Computed values

ZrN [P-6m2] | AM05 | electronic density of states at the Fermi level N(EF) 0.902 states/eV per atom | mean carrier speed at the Fermi energy 2.871 10⁵ m/s
CuZnO₂ [P3m1] | r2SCAN meta-GGA | electronic density of states at the Fermi level N(EF) 0.617 states/eV per atom | mean carrier speed at the Fermi energy 2.332 10⁵ m/s
Mo₂GeC [P3m1] | PBE+SOC (remark: doubtful) | electronic density of states at the Fermi level N(EF) 0.318 states/eV per atom
Si₃C [R3m] | GFN1-xTB (tight binding) | electronic density of states at the Fermi level N(EF) 0.101 states/eV per atom
TiTa [Cmmm], -0.5% (010) biaxial strain | GGA-PBE | electronic density of states at the Fermi level N(EF) 1.861 states/eV per atom | mean carrier speed at the Fermi energy 3.409 10⁵ m/s | E_strain 0.625 meV atom⁻¹ | mean in-plane stress (negative in compression) -0.974 GPa
MgCoO₂ [R-3m] | PW91 | electronic density of states at the Fermi level N(EF) 0.680 states/eV per atom | mean carrier speed at the Fermi energy 1.354 10⁵ m/s | spin polarisation near the Fermi level -100 % | largest atomic spin magnetic moment 2.540 Bohr magnetons
PtSi [Pmmn], lattice parameters set to NiSi values | GGA-PBE | electronic density of states at the Fermi level N(EF) 0.079 states/eV per atom
rock-salt InN [Fm-3m] | rev-vdW-DF2 | electronic density of states at the Fermi level N(EF) 0.017 states/eV per atom | shear modulus (VRH average) 98.37 GPa | Hill-averaged Young's modulus 245.2 GPa | elastic constant C11 264.2 GPa | elastic constant C12 109.6 GPa | elastic constant C44 115.6 GPa
TiSiTe₂ [Pmm2] | rev-vdW-DF2 | electronic density of states at the Fermi level N(EF) 0.527 states/eV per atom
CdFeBr₄, 2D slab, lattice parameters set to MnFeBr₄ values | GGA-PBEsol | electronic density of states at the Fermi level N(EF) 0.777 states/eV per atom | spin polarisation near the Fermi level -100 % | largest atomic spin magnetic moment 3.430 Bohr magnetons
1T-PtSe2 [P-3m1] | PBE+D3(BJ) | electronic density of states at the Fermi level N(EF) 0.255 states/eV per atom | mean carrier speed at the Fermi energy 4.039 10⁵ m/s
PtNiCu₂ [C2/m], at 4.5 GPa | WC | electronic density of states at the Fermi level N(EF) 0.575 states/eV per atom | mean carrier speed at the Fermi energy 4.664 10⁵ m/s
Ir₂TlPb₂ [P-3m1] | GGA-PBEsol | electronic density of states at the Fermi level N(EF) 0.322 states/eV per atom
PbSi₂ [C2/m] | WC | electronic density of states at the Fermi level N(EF) 0.090 states/eV per atom
Au₄PbSnP₄ [Amm2], -2.25% (001) biaxial strain | GGA-PBE (remark: doubtful) | electronic density of states at the Fermi level N(EF) 0.330 states/eV per atom
awaruite (FeNi₃) | optB88-vdW | electronic density of states at the Fermi level N(EF) 0.785 states/eV per atom | spin polarisation near the Fermi level -62.50 % | largest atomic spin magnetic moment 2.839 Bohr magnetons; vs experiment: ordered moment = 2.97 μB (Cu3Au type, for Fe, ordered, neutron diffraction)
zinc-blende SnGe, at 4.5 GPa | GGA-PBE | electronic density of states at the Fermi level N(EF) 0.016 states/eV per atom
SrNbO₃ [Pm-3m], lattice parameters set to SrTiO₃ values | r2SCAN meta-GGA | electronic density of states at the Fermi level N(EF) 0.215 states/eV per atom
YCd4PO4 [P4/mmm], +0.8% biaxial strain in the (001) plane | GGA-PBE (remark: doubtful: the k-mesh, or the interpolation on it, may be too coarse) | electronic density of states at the Fermi level N(EF) 0.013 states/eV per atom
TiMo [Cmmm] | r2SCAN meta-GGA | electronic density of states at the Fermi level N(EF) 1.141 states/eV per atom | mean carrier speed at the Fermi energy 4.509 10⁵ m/s
VNiCu [Imm2] | GGA-PBE | electronic density of states at the Fermi level N(EF) 0.711 states/eV per atom | mean carrier speed at the Fermi energy 3.429 10⁵ m/s
ReSSe [P6₃mc] | DFT-LDA | electronic density of states at the Fermi level N(EF) 0.761 states/eV per atom
AlB2-type MgB₂ [P6/mmm] | GGA-PBE | electronic density of states at the Fermi level N(EF) 0.237 states/eV per atom | mean carrier speed at the Fermi energy 8.345 10⁵ m/s | shear modulus (VRH average) 119.5 GPa | Hill-averaged Young's modulus 282.4 GPa | elastic constant C11 425.4 GPa | elastic constant C12 52.49 GPa; vs experiment: shear modulus = 115.6 GPa (polycrystal, 295 K, resonant ultrasound spectroscopy), Young's modulus = 272.5 GPa (ceramic, resonant ultrasound spectroscopy)
PtTi₃GeSi₃ [Pm], lattice parameters set to PtNi₃GeSi₃ values | GGA-PBE | electronic density of states at the Fermi level N(EF) 0.791 states/eV per atom
TaMoCN [P3m1] | LDA (VWN) | electronic density of states at the Fermi level N(EF) 0.253 states/eV per atom | mean carrier speed at the Fermi energy 3.490 10⁵ m/s
YAl₂Si₂ [P-3m1], at 6 GPa | GGA-PBEsol | electronic density of states at the Fermi level N(EF) 0.315 states/eV per atom
W₂Mo₃N₅ [P-6m2], under uniaxial strain of +1.6% in the [0001] direction | GGA-PBE (remark: doubtful) | electronic density of states at the Fermi level N(EF) 0.608 states/eV per atom | E_strain 4.196 meV atom⁻¹
InBi [Pmmn], -2% (001) biaxial strain | RPBE+D3 | electronic density of states at the Fermi level N(EF) 0.434 states/eV per atom
Sn2PtTe3S2Se [P3m1] | DFT-LDA | electronic density of states at the Fermi level N(EF) 0.358 states/eV per atom
Ti2SiGe [Pmmm], at 10 GPa | DFT-LDA (remark: doubtful) | electronic density of states at the Fermi level N(EF) 0.495 states/eV per atom
TiNbO₄ [Cmmm] | GGA-PBEsol | electronic density of states at the Fermi level N(EF) 0.622 states/eV per atom
VN [P6₃mc] | DFT-LDA | electronic density of states at the Fermi level N(EF) 0.466 states/eV per atom | mean carrier speed at the Fermi energy 2.319 10⁵ m/s